{"formula": "Nb5Hf", "sg": "C2/m", "xc": "r²SCAN", "ρ [g cm⁻³]": 9.534, "average nearest-neighbor distance ⟨dNN⟩ [angstrom]": 2.819, "a-axis length [angstrom]": 10.38, "b-axis length [angstrom]": 3.348, "c [angstrom]": 6.719, "cell angle beta (conventional cell) [deg]": 106.5}
{"formula": "Bi2O2Se", "sg": "I4/mmm", "case": "under biaxial strain of +1% in the (100) plane", "xc": "PET-OMat-S (machine-learned potential)", "cell volume per atom [Å3/atom]": 19.3, "observed": "unstrained Bi2O2Se (I4/mmm): volume = 18.49 Å³/atom (diffraction)"}
{"formula": "In3AlP2Sb2", "sg": "P3m1", "xc": "HISS", "electron effective mass [m0]": 0.11}
{"formula": "KNaMg2P2", "sg": "P4mm", "xc": "BEEF-vdW", "cell volume per atom [Å3/atom]": 23.7}